Calculated properties

r2SCAN predicts that monoclinic BaFe2TeSe2 (space group Pm, No. 6) has a V/N of 27.2 Å3/atom.

In the lab, Si2H6S (Pbcn) shows a volume of 14.48 Å³/atom (diffraction). r2SCAN+D4 gives orthorhombic Si2H6S (space group Pnn2, No. 34) a V/N of 13.7 Å3/atom.

r2SCAN+U gives triclinic LiNiFeV2O8 (space group P1, No. 1) a V/N of 11.2 Å3/atom.

r2SCAN+rVV10 gives tetragonal GdScSb (space group P4/nmm, No. 129) a shear modulus μ of 38 GPa and a Young modulus of 98 GPa.

r2SCAN+U gives tetragonal LiCaVO4 (space group I-4, No. 82) a magnetic moment per atom of 0.00 μB per atom.

r2SCAN predicts that LiTiVF6 (space group C2/c) has a ΔH_f of -3.34 eV atom⁻¹.

r2SCAN gives tetragonal VMo2Si6 (space group I4/mmm, No. 139) (spin-paired calculation) a bulk modulus B of 208 GPa.

r2SCAN+rVV10 gives TlOBr (space group Pmmn) a V/N of 22.9 Å3/atom.